{"compound": "Ge4Te3Se", "system": "sheet", "method": "SCAN", "remark": "doubtful: it includes the strain energy of another functional's geometry", "mixing enthalpy ΔH_mix with respect to GeSe and GeTe in the same 2D structure [meV atom⁻¹]": 6.744}
{"compound": "wurtzite zinc(II) sulfide", "space_group": "P63mc, no. 186", "expt.": "volume = 19.81 Å³/atom (diffraction)", "method": "GGA-PBEsol", "average volume per atom [Å³/atom]": 19.2}
{"compound": "beta-gallium(II) selenide", "space_group": "P63/mmc, no. 194", "system": "freestanding sheet, 3 layers", "expt.": "GaSe (phase not stated): electron affinity = 3.35 eV", "method": "optB86b-vdW", "CBM depth below vacuum [eV]": 4.13}
{"compound": "Hf2CuZnSi4", "space_group": "P-4m2, no. 115", "system": "Zn-site Ga, 1 in 4", "method": "GGA-PBEsol", "unit-cell edge length a [Å]": 3.669, "c lattice constant [Å]": 8.930, "average distance from the dopant site to its 8 nearest neighbors [Å]": 2.558, "atomic volume change ΔΩ/Ω0 [%]": 0.198}
{"compound": "Y2PtZn", "space_group": "P4/mmm, no. 123", "system": "(110) surface, 10.1 Å film", "method": "GGA-PBE", "surface energy per unit area [J/m^2]": 1.04}
{"compound": "As2Se3 (arsenic(III) selenide)", "system": "neutral vacant As site (3-fold site) in a sheet, 30-atom cell", "method": "DFT-LDA", "remark": "doubtful", "net spin magnetic moment per cell [Bohr magnetons]": 0.150, "largest on-site spin moment [Bohr magnetons]": 0.015}
{"compound": "LaNiBP", "space_group": "P4/nmm, no. 129", "system": "(100) surface, 8.1 Å film", "method": "r2SCAN meta-GGA", "vacuum work function [eV]": 3.49}
{"compound": "ScHO2", "space_group": "Cmc21", "system": "sheet, 2 layers", "method": "r²SCAN+D3(BJ)", "vertical height h between the lowest and highest atoms [Å]": 12.66, "average interlayer distance d [Å]": 6.466}
{"compound": "ScGaO3", "space_group": "Pnma", "system": "(001) surface, 5.0 Å film", "method": "MACE-MPA-0 (machine-learned potential)", "surface energy per unit area [J/m^2]": 1.35}
{"compound": "Zr2Ir", "space_group": "I4/mcm, no. 140", "system": "(101) surface, 6.4 Å film", "method": "r2SCAN meta-GGA", "vacuum work function [eV]": 3.83}
{"compound": "hexagonal indium(III) nitride", "system": "(10-10) surface, 12.3 Å film", "method": "r2SCAN meta-GGA", "surface energy per unit area [J/m^2]": 1.44}
{"compound": "ordered W0.75Mo0.25Si2", "space_group": "Immm, no. 71", "system": "(010) surface, 7.8 Å film", "method": "GGA-PBEsol", "vacuum work function [eV]": 4.51}
{"compound": "InAlO3", "space_group": "R3c, no. 161", "method": "SevenNet-l3i5+D3(BJ) (machine-learned potential)", "average volume per atom [Å³/atom]": 10.3}
{"compound": "GaAl2As3", "space_group": "Imm2, no. 44", "system": "(100) surface, 4.1 Å film", "method": "PBE+D3(BJ)", "ionisation energy [eV]": 5.49}
{"compound": "Al8P3As5", "space_group": "Cm", "system": "neutral As vacancy (site 1 of 5), 32-atom cell", "method": "HSEsol", "remark": "doubtful", "net spin magnetic moment per cell [Bohr magnetons]": 0.500, "largest on-site spin moment [Bohr magnetons]": 0.050}
{"compound": "Ti2ZrSSe5", "space_group": "P3m1", "system": "neutral Se interstitial, 36-atom cell", "method": "r²SCAN+rVV10", "remark": "doubtful", "density of electronic states g(E) within roughly 0.4 eV on either side of the Fermi level [states/eV per atom]": 0.303}
{"compound": "YAlN2", "space_group": "R-3m, no. 166", "system": "Y-site Hg, 1 in 7", "method": "r2SCAN meta-GGA", "largest on-site spin moment [Bohr magnetons]": 0.105}
{"compound": "WAs2 (tungsten diarsenide)", "space_group": "C2/m, no. 12", "system": "(100) surface, 7.9 Å film", "method": "GGA-PBEsol", "surface energy per unit area [J/m^2]": 1.39}
{"compound": "ordered InP0.25As0.5Sb0.25", "space_group": "Pmm2, no. 25", "system": "neutral antisite P on the Sb sublattice, 32-atom cell, from the pure elements", "method": "PBE+D3(BJ)", "remark": "doubtful: it includes the strain energy of another functional's geometry", "E_f [eV]": -0.05}
{"compound": "HfSe2 (hafnium diselenide)", "system": "neutral vacant Se site in a sheet, 36-atom cell, Hf-rich", "method": "MACE-MPA-0 (machine-learned potential)", "E_f [eV]": 0.67}
{"compound": "In2GaP3", "space_group": "P3m1, no. 156", "system": "(11-20) surface, 6.1 Å film", "method": "GGA-PBEsol", "mean distance to the closest neighbouring atom [Å]": 2.431, "film thickness measured between the outermost atomic centers [Å]": 4.655, "shortest interatomic distance [Å]": 2.314}
{"compound": "ordered Mg0.8Zn0.2O", "space_group": "C2/m, no. 12", "method": "GGA-PBEsol", "S-wave velocity of the polycrystalline material [km/s]": 5.119, "ΘD (elastic) [K]": 799.0}
{"compound": "rock-salt scandium mononitride", "space_group": "Fm-3m, no. 225", "expt.": "bulk modulus = 221 GPa (powder, synchrotron XRD in a diamond anvil cell to 53.9 GPa)", "method": "DFT-LDA", "B0 [GPa]": 228}
{"compound": "Li3AlGa2S6", "space_group": "C2, no. 5", "system": "freestanding sheet, 3 layers", "method": "r²SCAN+D3(BJ)-ATM", "ionisation energy [eV]": 7.08}
{"compound": "Cu2Sb-type manganese aluminum germanide", "expt.": "saturation moment per atom = 0.567 μB (Cu2Sb type)", "method": "GGA-PBE", "magnetization M [μ_B/atom]": 0.61}
{"compound": "fluorite-type LaH2", "space_group": "Fm-3m", "system": "(110) surface, 5.9 Å film", "method": "GGA-PBEsol", "surface energy per unit area [J/m^2]": 0.97}
{"compound": "Fe2Co3Ni3", "space_group": "P-4m2, no. 115", "system": "Co-site Al (next to 4 Co, 4 Fe and 4 Ni), 16.7% Al", "method": "TPSS", "density of electronic states g(E) within roughly 0.4 eV on either side of the Fermi level [states/eV per atom]": 0.805, "spin polarization near the Fermi level [%]": -47.32, "net spin magnetic moment per cell [Bohr magnetons]": 21.43, "largest on-site spin moment [Bohr magnetons]": 2.745}
{"compound": "WSiC2", "space_group": "P3m1", "system": "(11-20) surface, 7.8 Å film", "method": "GGA-PBEsol", "remark": "doubtful: it includes the strain energy of another functional's geometry", "surface energy per unit area [J/m^2]": 2.22}
{"compound": "ordered Zn0.75Cd0.25Cl2", "space_group": "R-3m, no. 166", "system": "freestanding sheet, 2 layers", "method": "HSE06@PBE", "calculated bandgap energy [eV]": 5.56}
{"compound": "β-cristobalite silicon dioxide", "space_group": "I-42d, no. 122", "expt.": "SiO2 (P42/mnm): optical gap = 8.75 eV (single crystal, 290 K, optical absorption threshold)", "method": "HSEsol", "calculated minimum direct energy gap [eV]": 7.627}
{"compound": "ordered GaTe0.5Se0.5", "space_group": "P63mc, no. 186", "system": "freestanding sheet, 2 layers", "method": "HSE06@PBE", "remark": "doubtful", "ionisation energy [eV]": 5.20}
{"compound": "Cd3HgMgSe5", "space_group": "Cm", "method": "GLLB-SC", "calculated bandgap energy [eV]": 1.35}